First-principles data

DFT (PBEsol) run on ScZrTaO6 in P-31c, #163, on the lattice of ScTiTaO6 finished: Debye temperature from elastic constants = 551.2 K
Stillinger-Weber (force field) run on Hg4ZnSe4Te in Imm2, #44, +1% biaxial strain in the (001) plane finished: strain energy Es = 1.049 meV atom⁻¹, half-trace of the in-plane stress tensor (compression negative) = 0.598 GPa
hybrid DFT (HSE06) run on CoNi4Ru2Al4 in P3m1, #156, +2.25% shear strain between [11-20] and [1-100] finished: theoretical bandgap energy = 0.00 eV
DFT (r2SCAN) run on Ti2Fe in I4/mmm, +0.5% biaxial strain in the (110) plane finished: cell volume per atom = 14.1 Å³ per atom
DFT (r2SCAN) run on silver gallium telluride in Amm2, #38, -1.6% uniaxial strain along [010] finished: cell volume per atom = 31.0 Å³ per atom; vs experiment: unstrained AgGaTe2 (I-42d): volume 29.51 Å³/atom (diffraction)
DFT (r2SCAN) run on Y3Ni4Ge4 in Immm, #71 finished: electronic density of states near the Fermi level (within about 0.4 eV) = 0.555 states/eV per atom
PET-OMat-S (machine-learned potential) run on Cd3Zn4SSe6 in Cm, #8 finished: bulk modulus K = 51 GPa
vdW-DF3-opt1 run on CClN in I4mm, #107, at 4.5 GPa finished: electron effective mass m* = 1.07 m_e